C5H8Cl3GaN2 (C2/c): calculated and measured properties

Volume: calculated: r2SCAN+rVV10 12.46 Å³/atom | expt.: 12.89 Å³/atom (100 K, diffraction)